crystal; symmetry; case; functional; remark; calculated E_g (direct) [eV]; experimental value
(1 0 0)-oriented RbNaZnS₂ surface; #15; thickness t = 10.1 Å; DFT-HSE06; -; 2.548; -
MgI₂; #156; -; rVV10; -; 3.285; -
(0 1 0)-oriented Sn₅GeSe₆ surface; #12; thickness t = 18.7 Å; DFT-HSE06; -; 0.157; -
GeSi5; P2/c; (001) surface, 4.1 Å film, hydrogen-capped; sX-LDA; -; 3.517; -
HfO2; Pmn21; (010) surface, 10.2 Å film; DFT-HSE06; -; 5.776; bulk HfO2 (phase not stated): smallest direct gap = 5.9 eV
SrAgTeF; #129; -; DFT-HSE06; -; 2.195; -
CsCdAs; #129; -; DFT (LDA); doubtful: the gap is so narrow that the bands may be crossed or inverted; 0.104; -
TlSbTeO₆; #149; -; DFT-HSE06; -; 3.527; -
NbRhCuIn; #216; -; vdW-DF3-opt2; doubtful: the gap is so narrow that the bands may be crossed or inverted; 0.741; -
LiCdPSe4; I-4; (100) surface, 6.2 Å film; DFT (LDA); -; 2.199; -
(1 0 0)-oriented MgCd₂S₂Se surface; #44; thickness t = 6.2 Å; HISS; -; 3.399; -
NaAuSe₂; #14; -; DFT-HSE06; -; 1.830; -
paratellurite (TeO₂); -; -; DFT-HSE06; -; 4.203; smallest direct gap = 3.79 eV (alpha-TeO2 (paratellurite), powder, diffuse reflectance spectroscopy)
BiIn₃Te₆; #11; 2D sheet, 1L; DFT-r2SCAN; -; 0.754; -
(1 1 0)-oriented AgCl surface; #136; thickness t = 7.5 Å; DFT-HSE06; doubtful: the cells may differ in a second way, such as a distortion that only some of them made, so their differences needn't come from the stated change; 3.343; bulk AgCl (Fm-3m): smallest direct gap = 5.1 eV (roughly, at an unstated temperature, from the absorption edge)
(1 1 0)-oriented Mg₂GeSiN₄ surface; #31; thickness t = 8.4 Å; HISS; -; 3.628; -
(0 0 1)-oriented Y₅InSe₄ surface; #87; thickness t = 8.7 Å; DFT-HSE06; doubtful; 0.248; -
MgGa2GeN4; I-42m; (100) surface, 11.4 Å film; HSE12; -; 1.326; -
TiPtSe4; C2/m; sheet, 1 layer; SOGGA; -; 0.752; -
(1 1 0)-oriented ZnTiO₃ surface; #2; thickness t = 11.7 Å; optB86b-vdW; -; 2.987; bulk ZnTiO3 (R-3): band gap = 3.1 eV
KICl2; P63/mmc; -; DFT-PBEsol; -; 1.987; -
Ba2HfO4; I4/mmm; (001) surface, 13.3 Å film; HSE06@PBE; doubtful: the cell, or its vacuum, may be too small for this result; 4.214; -
(0 1 0)-oriented Mg₂CdHgSe₄ surface; #8; thickness t = 6.4 Å; HISS+SOC; -; 2.949; -
As₂O₃; #5; 2D sheet, 3-layer; r2SCAN+rVV10; -; 4.393; bulk As2O3 (monoclinic, P21/c): band gap = 4.0 eV